Task: estimate the MACE-MPA-0 (machine-learned potential) result for SnSSe (P1, No. 1).
Answer: mean atomic volume 31.1 Å3/atom

Task: estimate the optB88-vdW result for ZrSnS<sub>4</sub> (zirconium tin sulfide) (P2/m, No. 10).
Answer: formation energy -1.10 eV atom⁻¹

Q: What does r²SCAN give for LiGaAsI (11-20) (R3m, No. 160) (d<sub>slab</sub> = 12.4 Å)?
A: The E<sub>vac</sub> − E<sub>CBM</sub> is 3.87 eV.

Q: What does PBEsol give for a boron-for-carbon substitution (site 5 of 5) in TaSi<sub>4</sub>C<sub>5</sub> (R3m, No. 160) (5% B substitution)?
A: The mean density of states in a window of roughly ±0.4 eV centred on E<sub>F</sub> is 0.225 states/eV per atom.

Q: What does PBEsol give for the (11-20) surface of In4NPAs2 (R3m) (4.1 Å film)?
A: The ionisation energy is 5.37 eV.

Task: estimate the PBEsol result for AuCuSn<sub>2</sub> intermetallic (Imm2, No. 44).
Answer: mean density of states in a window of roughly ±0.2 eV centred on E<sub>F</sub> 0.310 states/eV per atom

Task: estimate the MACE-MPA-0 (machine-learned potential) result for an antimony-for-bismuth substitution (site 2 of 2) in GeBi<sub>2</sub>Te<sub>4</sub> (R3m, No. 160) (substitution level 1/8) (remark: doubtful: it includes the strain energy of another functional's geometry).
Answer: substitutional energy 0.30 eV

Q: What does PBE+D3(BJ) give for tetragonal rutile SnO<sub>2</sub> (100) (d<sub>slab</sub> = 9.7 Å)?
A: The surface energy is 1.41 J/m².

Q: What does PBE give for a neutral germanium vacancy defect (site 4 of 5) in ordered Sn<sub>0.125</sub>Ge<sub>0.625</sub>Si<sub>0.25</sub> (R3m, No. 160) (relative to the pure elements, supercell of 32 atoms)?
A: The ΔE<sub>f</sub> is 2.38 eV.

Q: What does PBE0 give for the (100) surface of Sr<sub>2</sub>TiSnO<sub>6</sub> (strontium titanium tin oxide) (I4/m, No. 87) (d<sub>slab</sub> = 11.3 Å)?
A: The computed direct gap E<sub>g</sub>,dir is 4.974 eV.

Q: What does PBE give for Al<sub>3</sub>Ge (aluminum germanide) (P6<sub>3</sub>/mmc, No. 194)?
A: The mean density of states in a window of roughly ±0.4 eV centred on E<sub>F</sub> is 0.450 states/eV per atom.

Q: What does PBEsol give for the (10-10) surface of β-Nb2N (P-31m) (13.7 Å film)?
A: The mean density of states in a window of roughly ±0.2 eV centred on E<sub>F</sub> is 0.630 states/eV per atom.

Task: estimate the PET-MAD-S 1.6+D3(BJ) (machine-learned potential) result for Hf<sub>2</sub>TiSnS<sub>8</sub> (hafnium titanium tin sulfide) (Cm, No. 8).
Answer: Hill-averaged shear modulus G<sub>H</sub> 23.17 GPa, Hill-averaged Young's modulus 57.38 GPa and ν<sub>H</sub> 0.238

Q: What does PBE give for a nanosheet of ScGaS<sub>3</sub> (scandium gallium sulfide) (P3m1, No. 156) (1 layer thick)?
A: The computed direct gap E<sub>g</sub>,dir is 1.077 eV.

Q: What does PBE give for TiSn<sub>3</sub>O<sub>8</sub> (titanium tin oxide) (P3m1, No. 156) (remark: doubtful: it includes the strain energy of another functional's geometry)?
A: The formation energy is -1.69 eV atom⁻¹.

Q: What does rev-vdW-DF2 give for a chlorine-for-selenium substitution (site 1 of 2) in W<sub>3</sub>MoS<sub>4</sub>Se<sub>4</sub> (Pmm2, No. 25) (substitution level 1/8)?
A: The substitutional energy is 0.72 eV.

Experiment gives bulk BP (F-43m) a band gap of 2.0 eV (300 K).
Task: estimate the rSCAN result for wurtzite BP (10-10) (P6<sub>3</sub>mc, No. 186) (d<sub>slab</sub> = 11.0 Å).
Answer: computed E<sub>gap</sub> 0.70 eV

Q: What does MS2 give for a neutral sodium vacancy defect (10-fold site) in Na<sub>4</sub>MnN<sub>2</sub>S (P4/mmm, No. 123) (32-atom supercell)?
A: The mean density of states in a window of roughly ±0.4 eV centred on E<sub>F</sub> is 0.275 states/eV per atom, the spin polarisation near the Fermi level is 61.64 % and the highest spin moment of any atom is 1.716 Bohr magnetons.

Task: estimate the r²SCAN result for the (010) surface of Rh2Cu3Al5 (Cm) (8.2 Å film).
Answer: work function φ 4.65 eV

Task: estimate the PBEsol result for In<sub>2</sub>Al<sub>5</sub>Ga<sub>3</sub>N<sub>10</sub> (indium aluminum gallium nitride) (Pm, No. 6) (remark: doubtful).
Answer: harmonic mean of the directional hole effective masses 0.664 mₑ

Task: estimate the PBE result for Fe<sub>2</sub>CoPt<sub>2</sub>Mn<sub>2</sub>Ni (C2/m, No. 12).
Answer: average distance from Ni to its 12 nearest neighbors 2.654 angstrom and average distance from Mn to its 12 nearest neighbors 2.654 angstrom

Task: estimate the MACE-MPA-0 (machine-learned potential) result for MgCd4ZnSe3S3 (Pm).
Answer: shear sound speed (polycrystalline) 1.867 km s⁻¹ and θ<sub>D</sub>^el 209.5 K

Q: What does PET-OMat-S (machine-learned potential) give for a neutral V vacancy in Pt2Mo-type VNi2 (Immm) (27-atom cell, Ni-rich)?
A: The ΔE<sub>f</sub> is 1.77 eV.

Task: estimate the PET-OMat-S (machine-learned potential) result for the (11-20) surface of SrCdAlSi2 (P3m1) (4.3 Å film).
Answer: surface energy 0.63 J/m²

Task: estimate the PBE result for ordered Sc<sub>0.5</sub>In<sub>0.5</sub>N (110) (P4/mmm, No. 123) (d<sub>slab</sub> = 11.4 Å).
Answer: ionisation energy 3.63 eV

Task: estimate the AM05 result for a neutral germanium vacancy defect (site 2 of 2) in Si<sub>3</sub>CGe<sub>2</sub> (P3m1, No. 156) (relative to the pure elements, supercell of 24 atoms) (remark: doubtful: it includes the strain energy of another functional's geometry).
Answer: ΔE<sub>f</sub> 1.36 eV

In experiments on TaS2 (phase not stated), the formation enthalpy is -354 kJ/mol (298.15 K).
Task: estimate the r2SCAN+D3(BJ) result for 1T-TaS<sub>2</sub>.
Answer: formation energy -1.24 eV atom⁻¹

Q: What does PBE give for GeSc<sub>2</sub>S<sub>4</sub> (100) (I-4m2, No. 119) (d<sub>slab</sub> = 7.8 Å)?
A: The computed E<sub>gap</sub> is 0.65 eV.

Task: estimate the LDA result for CsCl-type ScRu (110) (d<sub>slab</sub> = 18.2 Å) (remark: doubtful: it includes the strain energy of another functional's geometry).
Answer: surface energy 2.21 J/m²

Task: estimate the rev-vdW-DF2 result for a hafnium-for-scandium substitution in ScNbCo<sub>2</sub>Sb<sub>2</sub> (scandium niobium cobalt antimonide) (R3m, No. 160) (substitution level 1/4) (remark: doubtful: it includes the strain energy of another functional's geometry).
Answer: substitutional energy 0.99 eV

Task: estimate the WC result for the (11-20) surface of NiRu (R-3m) (3.9 Å film).
Answer: mean density of states in a window of roughly ±0.2 eV centred on E<sub>F</sub> 2.029 states/eV per atom

Task: estimate the PBEsol result for a molybdenum-for-tantalum substitution in TaSi<sub>2</sub> (tantalum silicide) (P3<sub>1</sub>12, No. 151) (substitution level 1/9).
Answer: substitutional energy 0.13 eV